Calculated properties

DFT (PBEsol) run on SSeZn2 in R3m, +2.4% uniaxial strain along [0001] finished: volume = 21 Å³/atom
PBE+D3 run on In4SSe3 in P3m1, P3m1 order with 0% unlike pairs finished: mean electron mass = 0.08 m_e
DFT (PBE) run on hexagonal WSi2 in P6222, -4.5% biaxial strain in the (0001) plane finished: hole mass (harmonic mean over directions) = 0.678 m_e, energy relative to the unstrained cell = 83.50 meV/atom, mean in-plane stress, positive in tension = -23.95 GPa
rVV10 run on GeSb4SnTe8 in R-3m finished: bulk modulus = 36 GPa
PET-OMAD-S (machine-learned potential) run on CdPbSSe in R3m, -2% biaxial strain in the (10-10) plane finished: volume = 23 Å³/atom
rev-vdW-DF2 run on PdBrCl in Cc, -1% uniaxial strain along [100] finished: mean electron mass = 0.64 m_e
TPSS run on BiRuO3 in R3m finished: density of states within about 0.2 eV of the Fermi level = 0.656 states/eV per atom
DFT (PBEsol) run on Se4SnZr, sheet, +4.8% uniaxial strain in its plane, at right angles to a shortest lattice vector, other dimensions held finished: density of states within about 0.2 eV of the Fermi level = 0.196 states/eV per atom, energy relative to the unstrained cell = 14.87 meV/atom, uniaxial stress, positive in tension = 2.343 N/m
PBE+U run on Bi2IO4Pr in P4/mmm, at 12 GPa finished: net moment = 0.2 μB/atom
DFT (PBEsol) run on SrFeO2 in P4/mmm, +1.6% biaxial strain in the (001) plane finished: lattice constant a = 3.899 Å, lattice constant c = 3.430 Å, density = 5.587 g/cm³, mean distance to the nearest neighbour = 2.111 Å, shortest distance from O to its first shell of neighbours = 1.949 Å, longest distance from O to its first shell of neighbours = 1.949 Å; vs experimental value: unstrained SrFeO2 (P4/mmm): a = 3.991, c = 3.475 Å (295 K, synchrotron powder X-ray diffraction)
PET-OMAD-S (machine-learned potential) run on AlO3Sc in R32 finished: volume = 10 Å³/atom; vs experimental value: AlO3Sc (Pnma): volume 9.30 Å³/atom (293 K, diffraction)
DFT (PBE) run on GeN4SnZn2 in Pc, -1% biaxial strain in the (010) plane finished: lattice constant a = 5.345 Å, lattice constant b = 6.721 Å, lattice constant c = 5.642 Å, density = 6.195 g/cm³, mean distance to the nearest neighbour = 1.961 Å, shortest distance from Zn to its first shell of neighbours = 2.025 Å
LDA (VWN) run on B2NP in P-3m1 finished: density of states within about 0.2 eV of the Fermi level = 0.288 states/eV per atom, mean Fermi velocity = 9.628 10⁵ m/s
DFT (PBE) run on CsCl-type InTe finished: bulk modulus = 38 GPa; vs experimental value: bulk modulus 90.2 GPa (8-coordinate, high-pressure phase)
r2SCAN meta-GGA run on K3NaCrCl6 in R-3m, at 4 GPa finished: volume = 24 Å³/atom
GFN1-xTB (tight binding) run on AlGaP2 in P3m1, +0.8% uniaxial strain along [0001] (remark: without LO-TO splitting) finished: top optical phonon = 368 cm-1
DFT (PBE) run on YSc4N5 in Immm finished: volume = 12 Å³/atom
DFT (PBEsol) run on BiCa2NbO6 in P4/mmm finished: energy of formation = -2.2 eV/atom
DFT-LDA run on Cu4ScGa3O8 in P-3m1 (remark: doubtful) finished: hole mass (harmonic mean over directions) = 1.685 m_e
MACE-MPA-0 (machine-learned potential) run on cubic perovskite O3RbTa finished: volume = 14 Å³/atom; vs experimental value: O3RbTa (C2/m): volume 16.53 Å³/atom (diffraction)
DFT (PBEsol) run on AlGaPSb in Pmm2, on the lattice of GaAlAsSb finished: bulk modulus = 50 GPa
DFT (PBEsol) run on BrClCs2I4Sn in I4mm, -1.5% biaxial strain in the (001) plane finished: volume = 40 Å³/atom
r2SCAN meta-GGA run on Ba3Ti2SnO9 in Cmmm finished: volume = 13 Å³/atom
rVV10 run on Mo4SSe7 in Pm, -2% uniaxial strain along [100] finished: hole mass (harmonic mean over directions) = 1.023 m_e, energy relative to the unstrained cell = 4.163 meV/atom, uniaxial stress, positive in tension = -3.215 GPa